Computed values

Compound; Symmetry; System; Functional; Remark; Result; lab value
Cd3Hg2S4Se; R3m; -; Stillinger-Weber (force field); -; elastic constant C44 28.86 GPa; -
rock-salt ZrAs; -; neutral zirconium interstitial (Zr_{i}), zirconium-rich, 32 atoms/cell; PBE; doubtful: it includes the strain energy of another functional's geometry; defect formation energy 7.10 eV; -
Ir; -; -; PBE; -; volume 14.5 Å³/atom; volume = 14.15 Å³/atom (diffraction)
rhombohedral MgB2TiO6; R-3, No. 148; neutral magnesium antisite on the titanium site (Mg_{Ti}), 40-atom host supercell, chemical potentials taken from the elemental phases; SCAN; doubtful: it includes the strain energy of another functional's geometry; defect formation energy 6.22 eV; -
orthorhombic WGeSi (100) surface; Cmcm, No. 63; 4.6 Å slab; PBEsol; doubtful; density of states within about 0.2 eV of the Fermi level 0.867 states/eV per atom; -
tetragonal CoPtFeMn (110) surface; P4mm, No. 99; 4.1 Å slab; r2SCAN; doubtful: it includes the strain energy of another functional's geometry; surface energy 2.02 J/m2; -
WC-type NbN; P-6m2; (11-20) surface, 8.9 Å film; PET-OMat-S (machine-learned potential); -; surface energy 2.71 J/m2; -
rock-salt TiC (110) surface; Fm-3m, No. 225; 15.3 Å slab; PBE; -; work function 3.93 eV; work function = 3.7 eV ((110) face)
orthorhombic WTi3C2; Ima2, No. 46; neutral titanium antisite on the tungsten site (Ti_{W}), 24-atom host supercell, chemical potentials taken from the elemental phases; PBE; -; defect formation energy -0.85 eV; -
OsGa3; P42/mnm; (001) surface, 6.7 Å film; PBEsol; -; calculated band gap 0.00 eV; -
Ag4GeCS6; Cm; -; SevenNet-0 (machine-learned potential); -; "shear modulus (Hill average) 3.64 GPa; Young's modulus (Hill average) 9.84 GPa; highest zone-centre vibration of the computed cell 826.3 cm⁻¹; Poisson's ratio (Hill average) 0.351; longitudinal speed of sound in a polycrystal 1.976 km/s; transverse speed of sound in a polycrystal 0.947 km/s"; -
trigonal Ge2Si; P3m1, No. 156; neutral silicon monovacancy (V_{Si}) (site 4 of 4), silicon-rich, 36 atoms/cell; PBE; -; defect formation energy 2.45 eV; -
rhombohedral ordered HgS0.5Te0.5 (11-20) surface; R3m, No. 160; 8.8 Å slab; LDA; -; electron affinity 4.73 eV; -
Ag; -; -; LDA; -; "density of states within about 0.4 eV of the Fermi level 0.270 states/eV per atom; shear modulus (Hill average) 38.97 GPa; Young's modulus (Hill average) 106.9 GPa; elastic constant C11 166.5 GPa; elastic constant C12 125.1 GPa; elastic constant C44 59.44 GPa"; shear modulus = 30.3 GPa (293 K, isotropic aggregate), Young's modulus = 76 GPa (fcc), C11 = 124 GPa (fcc, 298 K), C12 = 92 GPa (cubic, single crystal, 298 K, adiabatic), C44 = 46.1 GPa (A1, single crystal, 298 K, adiabatic)
tetragonal Al2Ru2LaB; P4/mmm, No. 123; ruthenium-site cobalt (Co_{Ru}), 1/8 substitution; PBE; -; density of states within about 0.4 eV of the Fermi level 0.442 states/eV per atom; -
monoclinic AlGaO3; Cm, No. 8; oxygen-site nitrogen (N_{O}) (next to 3 Ga), 8.33% N substitution; PBE; doubtful; calculated gap between filled and empty levels 0.997 eV; -
4H-SnS2; P63mc, No. 186; two-dimensional (2D) nanosheet, 4 monolayers; PBE+D3; doubtful; electron affinity 5.37 eV; SnS2 (P-3m1): electron affinity = 4.16 eV (single crystal, 300 K, slight surface contamination, possible band bending, XPS and IPES)
YScF6; Fm-3m; Ti substituting for Y, 1 in 4; MACE-MPA-0 (machine-learned potential); -; substitution energy 3.31 eV; -
B1 BaSe; -; -; SCAN; -; calculated band gap 2.38 eV; band gap = 3.58 eV
monoclinic CuCdSeSO8; Cm, No. 8; -; MACE-MPA-0 (machine-learned potential); -; volume 13.5 Å³/atom; -
GaSe; P-6m2; neutral Se interstitial, 32-atom cell; PBE+D3(BJ); -; largest shift of a host atom 0.921 Å; -
trigonal CuIrRb4C4; P-3m1, No. 164; -; MACE-MPA-0 (machine-learned potential); -; "shear modulus (Hill average) 16.47 GPa; Young's modulus (Hill average) 42.93 GPa; elastic constant C11 40.67 GPa; elastic constant C12 15.90 GPa; elastic constant C13 6.99 GPa; elastic constant C33 272.4 GPa"; -
InScZnO4; R3m; -; PBEsol; -; lowest optical phonon at the zone centre (negative if imaginary) 79.35 cm⁻¹; -
orthorhombic Sn2ZnO5 (001) surface; Cmcm, No. 63; 15.4 Å slab; PBEsol; -; calculated band gap 0.76 eV; -
Co2AgCu4; C2/m; -; r2SCAN; -; "density of states within about 0.2 eV of the Fermi level 0.539 states/eV per atom; spin polarisation near the Fermi level -52.48 %; largest spin moment on one atom 1.963 μB"; -
hexagonal MoP (11-20) surface; -; 9.6 Å slab; PBEsol; -; "mean distance to the nearest neighbour 2.406 Å; distance between the film's outermost nuclei 8.290 Å; shortest distance between two atoms 2.358 Å"; -
monoclinic GeSi6C; Pm, No. 6; germanium-site antimony (Sb_{Ge}), 1/4 substitution; PBE; doubtful: it includes the strain energy of another functional's geometry; substitution energy 0.97 eV; -
orthorhombic Sc3Lu2N5 (010) surface; Immm, No. 71; 4.6 Å slab; PET-OMAD-S+D3(BJ) (machine-learned potential); -; surface energy 1.76 J/m2; -
rhombohedral ordered InP0.5As0.5 (11-20) surface; R-3m, No. 166; 7.8 Å slab; PET-OMat-S (machine-learned potential); -; surface energy 0.46 J/m2; -
tetragonal ordered Hf0.5Zr0.5Se2 (100) surface; I-4m2, No. 119; 7.9 Å slab; PBEsol; -; ionization energy 5.44 eV; -
cubic ZnCa3O4; P-43m, No. 215; -; vdW-DF2; -; mean electron mass 0.36 m_e; -
VGeSi; F222; (110) surface, 6.1 Å film; r2SCAN; -; work function 4.61 eV; -